AlCrMgS4 in No. 74
functional: DFT-HSE06
calculated minimum direct band gap: 3.01 eV

Nd2Ti3O8Cl2 in Pbcn
functional: DFT-HSE06
remark: 4f levels left out
calculated minimum direct band gap: 4.66 eV

rutile (O2Ti)
functional: r2SCAN+U+rVV10
calculated minimum direct band gap: 2.38 eV
lab value: smallest direct gap = 3.2 eV (rutile)

B3Ca5FO9 in No. 8
functional: DFT-HSE06
calculated minimum direct band gap: 6.04 eV

La2STe2 in No. 36
functional: DFT-HSE06
calculated minimum direct band gap: 1.88 eV
ρ_calc: 5.63 g/cm³
energy above the lowest-energy combination of other phases: 37 meV atom⁻¹

perovskite O3VY in No. 62
functional: r2SCANh
calculated minimum direct band gap: 1.71 eV
ρ_calc: 5.58 g/cm³
energy above the lowest-energy combination of other phases: -51 meV atom⁻¹
lab value: optical gap = 1.6 eV (at a low temperature, by spectroscopic ellipsometry, on a single crystal)

Ag2CaTe2 in No. 164
functional: DFT-HSE06
calculated minimum direct band gap: 1.79 eV

Ag2MgSiTe4 in No. 121
functional: DFT-HSE06
calculated minimum direct band gap: 1.43 eV
calculated E_g^SOC: 1.20 eV

Ca4MgO5 in No. 12
functional: DFT-HSE06
calculated minimum direct band gap: 6.00 eV

Cs2P2Si in No. 72
functional: LAK
calculated minimum direct band gap: 1.96 eV
calculated E_g^SOC: 1.70 eV

SmCrO3 in Pnma
functional: r2SCAN+U
remark: 4f levels left out
calculated minimum direct band gap: 3.02 eV

Al2O6Sr3 in No. 148
functional: DFT-HSE06
calculated minimum direct band gap: 4.93 eV
lab value: Al2O6Sr3 (Pa-3): band gap = 6.3 eV

LiHP2O6 in C2/c
functional: DFT-HSE06
calculated minimum direct band gap: 7.81 eV

Mg2NbN3 in C2/c
functional: DFT-HSE06
calculated minimum direct band gap: 2.52 eV

chalcopyrite GaSb0.5As0.5
functional: DFT-HSE06
calculated minimum direct band gap: 1.07 eV
lab value: GaSb0.5As0.5 (alloy, F-43m): band gap = 0.81 eV

RaCd2P2 in P-3m1
functional: DFT-HSE06
calculated minimum direct band gap: 1.24 eV
calculated E_g^SOC: 1.20 eV

Ca3AsN in Pnma
functional: DFT-HSE06
calculated minimum direct band gap: 1.70 eV

La2SrTe4 in No. 122
functional: DFT-HSE06
calculated minimum direct band gap: 1.92 eV
ρ_calc: 6.27 g/cm³
energy above the lowest-energy combination of other phases: 7 meV atom⁻¹

B2BaO6Zr in No. 167
functional: DFT-HSE06
calculated minimum direct band gap: 6.03 eV

NaNbS2 in No. 194
functional: DFT-HSE06
calculated minimum direct band gap: 1.77 eV
calculated E_g^SOC: 1.12 eV

InKSe2 in No. 140
functional: DFT-r2SCAN
calculated minimum direct band gap: 2.28 eV
lab value: InKSe2 (C2/c): band gap = 2.71 eV (film, UV/visible spectroscopy)

Gd2MoO6 in C2/c
functional: DFT-HSE06
calculated minimum direct band gap: 3.46 eV
lab value: band gap = 3.28 eV (powder, absorption edge from reflection spectrum)

Ba2La2MgO8Ti in No. 65
functional: DFT-HSE06
calculated minimum direct band gap: 4.45 eV
calculated E_g^SOC: 4.33 eV
ρ_calc: 6.20 g/cm³
energy above the lowest-energy combination of other phases: 50 meV atom⁻¹

Nowotny–Juza LiNZn
functional: DFT-HSE06
calculated minimum direct band gap: 1.90 eV
lab value: band gap = 1.98 eV (photoacoustic spectroscopy)